DFT results

## CdZn3O4 (space group P3m1), neutral Zn interstitial, 32-atom cell, from the pure elements
DFT-PBEsol results
formation energy: 1.45 eV

## tetragonal CuPt (space group P4/mmm, No. 123)
DFT-PBEsol results
VRH shear modulus G: 70.67 GPa
Young's modulus (Voigt–Reuss–Hill average): 192.0 GPa
VRH Poisson's ratio: 0.358
longitudinal sound speed in the polycrystalline material: 4.447 km s⁻¹
S-wave velocity of the polycrystalline material: 2.090 km s⁻¹
Debye temperature from elastic constants: 295.8 K
measured: CuPt (R-3m): Debye temperature 313.6 K (calorimetric, specific heat below 30 K)

## orthorhombic tellurium (space group Cmmm, No. 65), (100) surface, 4.5 Å film
optB88-vdW results
electron work function: 4.65 eV
measured: Te (A8, P3121): work function 4.73 eV (thermionic)

## B1 barium sulfide, (001) surface, 16.1 Å film
PBE+D3(BJ) results
electron affinity: 2.16 eV
measured: BaS (cubic, Fm-3m): electron affinity 0.84 eV (800 K)

## CuSnO2 (space group P4/nmm), (100) surface, 3.8 Å film
DFT-PBEsol results
surface energy γ: 0.41 J m-2

## zinc-blende AlP (space group F-43m)
PBE+D3(BJ) results
computed electronic band gap: 1.63 eV
measured: band gap 2.43 eV

## trigonal Al2BAs3 (space group P3m1, No. 156), (11-20) surface, 7.7 Å film
DFT-PBEsol results
electron affinity: 4.39 eV

## Ga5AlN6 (space group P31m), (10-10) surface, 4.8 Å film
DFT-PBEsol results
mean distance to the closest neighbouring atom: 1.859 Å
geometric slab thickness excluding atomic radii: 3.249 Å
shortest interatomic distance: 1.837 Å

## α-NbPd3
DFT-PBE results
lattice parameter a: 3.932 Å
cell parameter along the c axis: 8.082 Å
mass density: 10.96 g cm⁻³
mean distance to the closest neighbouring atom: 2.780 Å
shortest interatomic distance: 2.780 Å
measured: a = 3.87, c = 7.96 Å (diffraction)

## orthorhombic Mn2AsPO8 (space group Amm2, No. 38)
DFT-PBE results
DOS within ~0.4 eV of E_F: 0.138 states/eV per atom
maximum spin magnetic moment on a single atom: 3.660 Bohr magnetons

## hexagonal ScAgGe (space group P-62m, No. 189), (10-10) surface, 9.8 Å film
DFT-r2SCAN results
surface energy γ: 1.52 J m-2

## MgCd2ZnO4 (space group P3m1), (11-20) surface, 8.5 Å film
DFT-PBEsol results
surface energy γ: 0.84 J m-2